Ga$_{2}$Cr$_{3}$O$_{8}$ (#166) by r²SCAN+U => largest atomic moment 2.26 μB, magnetisation 0.69 T, size of the spin polarisation at Fermi level 100 %, lead of parallel spins over the best other order 6 meV per magnetic atom
CaZn$_{5}$ (#191) by r²SCAN => formation energy -0.27 eV/atom [measured: formation enthalpy = -138.1 kJ/mol, or -0.2386 eV/atom (ξ)]
KAsSeS (#9) by rev-vdW-DF2 => magnetic moment 0.00 μB/atom
NH$_{4}$SnI$_{5}$ (#111) by r²SCAN => density 3.06 g/cm³, energy above competing phases 50 meV/atom, cohesive energy 2.56 eV/atom
K$_{3}$ScBi$_{2}$ (#72) by r²SCAN => volume 42.0 Å³/atom
NaB$_{3}$O$_{5}$ (#4) by GGA-PBE => volume 11.1 Å³/atom [measured: NaB3O5 (P21/c): volume = 11.12 Å³/atom (diffraction)]
Sr$_{2}$RhSi$_{3}$ (#69) by r²SCAN => density 4.35 g/cm³, cohesive energy 4.48 eV/atom, states at Fermi level 0.51 per eV per atom
Fe2NiIr (P4/mmm) by r²SCAN => volume 12.6 Å³/atom
Er$_{2}$O$_{2}$(CN$_{2}$) (#164) by r²SCAN (remark: 4f moments left out) => magnetic moment 0.00 μB/atom
Ba$_{5}$Ta$_{4}$S$_{15}$ (#166) by HSEsol => volume 23.5 Å³/atom
LiBaTaSe4 (I-4) by r²SCAN with spin-orbit coupling => spin splitting at the valence edge in r2SCAN 6 meV, Rashba coefficient of the valence edge in r2SCAN 0.17 eV Å, share of the valence edge's spins on one axis in r2SCAN 50 %, overall share of the valence edge's spins on one axis in r2SCAN 50 %, spin splitting at the conduction edge in r2SCAN 15 meV
Ba$_{2}$NiAs$_{2}$ (#72) by r²SCAN => formation energy -0.96 eV/atom
Li$_{9}$Sn$_{2}$Si (#156), compare: mixture by BEEF-vdW against the same mixture => energy in BEEF-vdW above the mixture of its competing phases 27 meV per atom
Cu$_{3}$Rh$_{4}$O$_{8}$ (#166) by r²SCAN => density 6.48 g/cm³, energy above competing phases 56 meV/atom, cohesive energy 4.52 eV/atom, states at Fermi level 0.11 per eV per atom
AuBrF (#12) by rev-vdW-DF2 => binding energy of chains 319 meV/Å
Lu$_{2}$ReO$_{5}$ (#87) by r²SCAN => shear modulus 67 GPa, Young's modulus 179 GPa
LiYPdPb (#216) by GGA-PBE => calculated band gap 0.20 eV
YbB2C2 (P4/mbm) by r²SCAN => bulk modulus 163 GPa
LiBaSF (#63) by HSE => calculated band gap 3.53 eV
CoMnPN$_{3}$ (#9) by r²SCAN+rVV10 => density 5.01 g/cm³, energy above competing phases 23 meV/atom, cohesive energy 4.90 eV/atom
Fr$_{2}$TlScCl$_{6}$ (#225) by HSEsol => formation energy -2.04 eV/atom
LiLuW$_{2}$O$_{8}$ (#82) by HSE => calculated least direct gap 5.21 eV
CaCo$_{2}$MnO$_{6}$ (#188) by r²SCAN => largest atomic moment 2.54 μB, magnetisation 0.31 T, lead of parallel spins over the best other order 0.0 meV per magnetic atom
CsAcMgPoTe2 (Cmcm) by r²SCAN => volume 44.7 Å³/atom
LaTiAsH (P4/nmm) by r²SCAN => magnetic moment 0.00 μB/atom
CaAl2Si2-type BaCd$_{2}$As$_{2}$ by DD-RSH-CAM with spin-orbit coupling => calculated band gap 0.93 eV [measured: band gap = 0.73 eV (powder, photoluminescence)]
Cu2Mg3Ni2O8 (P-1) by r²SCAN => magnetic moment 0.00 μB/atom
NbRu$_{3}$B (#221) by r²SCAN => density 10.19 g/cm³, energy above competing phases 98 meV/atom, cohesive energy 6.60 eV/atom, states at Fermi level 0.28 per eV per atom
La2CdS2I4 (R-3m) by r²SCAN+rVV10 => density 4.94 g/cm³, energy above competing phases 31 meV/atom, cohesive energy 4.10 eV/atom
CsVCl$_{6}$ (#15) by GGA-PBE => formation energy -1.32 eV/atom
MnFe4Al3 (P4/mmm) by GGA-PBEsol (remark: the magnetic order is undecided) => largest atomic moment 1.49 μB, magnetisation 0.13 T, size of the spin polarisation at Fermi level 52 %, lead of parallel spins over the best other order 3 meV per magnetic atom
LuZnGe (#194) by r²SCAN => formation energy -0.66 eV/atom